Simulation summary

When NiCu₃ (Pm3̄m) is calculated with GGA-PBEsol, the V/N is 11.0 Å3/atom.
We ran BLYP on BaNa₂La (P4/mmm) and found that its V/N is 43.0 Å3/atom.
We ran r²SCAN on Sn₇Ge₄Si (P3m1) ((0001) biaxial strain, ε = +1.6%) and found that its V/N is 30.4 Å3/atom.
In experiments on unstrained NbN (P-6m2), the volume is 10.44 Å³/atom (diffraction). When WC-type NbN (-3% uniaxial deformation along [112̄0]) is calculated with LDA, the V/N is 10.2 Å3/atom.
When ordered CdS₀.₇₅Te₀.₂₅ (Cmmm) is calculated with GGA-PBEsol, the V/N is 21.5 Å3/atom.
When ZrTiZn (P4/mmm) is calculated with r²SCAN, the V/N is 18.2 Å3/atom.
When CdAg2SnS4 (I-4) is calculated with PET-OMat-S (machine-learned potential), the V/N is 25.2 Å3/atom.
When InGa₄AlN₆ (P3m1) is calculated with LDA, the V/N is 11.7 Å3/atom.
We ran MS1 on KTlH₂Br₄ (I422) and found that its V/N is 29.2 Å3/atom.
When Heusler Co₂MnGa (Fm3̄m) ((111) biaxial strain, ε = -2%) is calculated with r²SCAN, the V/N is 11.1 Å3/atom.
When Ag₂GaBSSe₃ (P1) is calculated with MACE-MPA-0 (machine-learned potential), the V/N is 21.9 Å3/atom.
We ran sX-LDA on ordered In₀.₅Ga₀.₅Sb (P3m1) and found that its V/N is 30.8 Å3/atom.
When TaNbMoP3 (R3) is calculated with r²SCAN, the V/N is 15.4 Å3/atom.
When AlBN₂ (R3m) (+1.5% uniaxial deformation along [0001]) is calculated with PET-OMat-S (machine-learned potential), the V/N is 8.4 Å3/atom.
We ran GGA-PBEsol on ScTiPd4Al2 (P4/mmm) and found that its V/N is 15.2 Å3/atom.
When Cd3SeC3 (P-6m2) is calculated with vdW-DF3-opt2, the V/N is 16.7 Å3/atom.
We ran LDA on ordered BaS₀.₅Te₀.₅ (R3m) and found that its V/N is 35.6 Å3/atom.
When Ti₆IrBi (Pm3̄) ((001) biaxial strain, ε = +0.5%) is calculated with PET-OMat-S (machine-learned potential), the V/N is 17.2 Å3/atom.
In experiments on CuGaSe2 (I-42d) at ambient pressure, the volume is 21.76 Å³/atom (293 K, diffraction). When chalcopyrite CuGaSe₂ (I4̄2d) (under 2 GPa) is calculated with LDA, the V/N is 20.3 Å3/atom.
When In₂Al₂As₃Sb (R3m) (+3% uniaxial deformation along [11̄00]) is calculated with rev-vdW-DF2, the V/N is 28.5 Å3/atom.
When BaPtO₃ (Cmcm) is calculated with r²SCAN+D3(BJ)-ATM, the V/N is 13.6 Å3/atom.
When Mg₃WN₃ (Cmcm) is calculated with r²SCAN, the V/N is 11.5 Å3/atom.
We ran r²SCANh on Ga₅P₂As₂Sb (R3m) and found that its V/N is 22.7 Å3/atom.
When Sn2Ge5Si (P3m1) is calculated with r²SCAN, the V/N is 25.4 Å3/atom.
When CdN₆ (C2) is calculated with r²SCAN, the V/N is 14.3 Å3/atom.
When VSiC2 (R3m) is calculated with GGA-PBEsol, the V/N is 10.8 Å3/atom.
When BaMg₃O₄ (Cmmm) is calculated with MACE-MPA-0 (machine-learned potential), the V/N is 12.8 Å3/atom.
We ran r²SCAN on MgCdSeTe (R3m) (under 4 GPa) and found that its V/N is 28.4 Å3/atom.
As measured, unstrained TaC (Fm-3m) has a volume of 11.04 Å³/atom (diffraction). When rock-salt TaC (Fm-3m) (+1.5% uniaxial strain along [110]) is calculated with LDA, the V/N is 10.9 Å3/atom.
When HfAuCu₄ (F4̄3m) ((001) biaxial strain, ε = +2%) is calculated with PET-OMat-S (machine-learned potential), the V/N is 14.2 Å3/atom.
We ran rev-vdW-DF2 on Co₄ZrTaSi₄ (Cmmm) and found that its V/N is 13.0 Å3/atom.
Experiment gives Ge2N2O (Cmc21) a volume of 13.68 Å³/atom (diffraction). We ran r²SCAN on Ge₂N₂O (Cmc2₁) and found that its V/N is 13.8 Å3/atom.